According to GGA-PBE, a neutral vacancy on the W sublattice in tetragonal tungsten digermanide [I4/mmm] (supercell size: 27 atoms) has a DOS near E_F (about ±0.4 eV) of 0.252 states/eV per atom.

At the SevenNet-l3i5 (machine-learned potential) level, neutral Se on the Te site in trigonal Mg4S2SeTe [P3m1] (32-atom supercell, elemental reference states) shows an energy of formation of -0.92 eV.

According to PBE+D3(BJ), the (001) surface of rutile tin(IV) oxide [P42/mnm] (d_slab = 8.0 Å) (remark: doubtful: it includes the strain energy of another functional's geometry) has a surface energy per unit area of 2.19 J/m2.

According to optB88-vdW, monoclinic Li2TaNbO6 [C2] has an atomic volume of 12.1 Å3/atom.

At the GGA-PBEsol level, the (110) surface of Zr2PtCu [P4/mmm] (4.7 Å film) shows a ⟨d_NN⟩ of 2.670 angstrom, a slab thickness between the outermost nuclei of 2.484 angstrom and a minimum interatomic distance of 2.658 angstrom.

According to HSE06@PBE, the (100) surface of t-hafnium(IV) oxide (d_slab = 7.1 Å) has an E_vac − E_VBM of 7.04 eV.

At the PBE+D3(BJ) level, the (101) surface of tetragonal bismuth oxytelluride [I4/mmm] (d_slab = 7.6 Å) shows a surface energy per unit area of 0.77 J/m2.

According to HSE06@PBE, orthorhombic InGa2N3 [Cmc21] has a computed band-gap energy of 2.15 eV.

According to GFN1-xTB (tight binding), AgBr [F-43m] has a bulk modulus K of 38 GPa. Experiment gives AgBr (Fm-3m) a bulk modulus of 40.8 GPa (single crystal, 298 K, from single-crystal elastic constants).

According to GGA-PBE, Mn at the Li position in cubic LiMg3Ag4 [Im-3m] (1 out of 4) has a DOS near E_F (about ±0.4 eV) of 0.358 states/eV per atom, a spin polarisation of the electronic states near the Fermi level of -17.32 %, a net spin magnetic moment per cell of 4.036 μ_B and a largest on-site spin moment of 4.003 μ_B.

According to GGA-PBEsol, AlB3P4 [P-43m] (remark: doubtful) has a static k value of 10.4.

According to PET-MAD-S 1.6 (machine-learned potential), 2H-aluminium nitride has an atomic volume of 10.4 Å3/atom. When it is measured, the volume is 10.43 Å³/atom (diffraction).

At the GGA-PBEsol level, trigonal Na4TeSeO6 [P3] shows an electron effective mass of 1.16 m_0.

At the r²SCAN level, Bi at the Te position (site 2 of 2) in monoclinic Pb4SnSe3Te2 [Cm] (1 out of 6) (remark: doubtful: the moment doesn't fit the electron count, so bands are partly filled on this k-mesh) shows a net spin magnetic moment per cell of 0.777 μ_B and a largest on-site spin moment of 0.132 μ_B.

At the HSE06@PBE level, a freestanding sheet of monoclinic SnPtS4 [P2/m] (1 ML) shows a computed band-gap energy of 2.05 eV.

According to r²SCAN+rVV10, orthorhombic Ir2PdNi3Si3 [Amm2] (remark: doubtful: it includes the strain energy of another functional's geometry) has a ΔH_f of -0.57 eV per atom.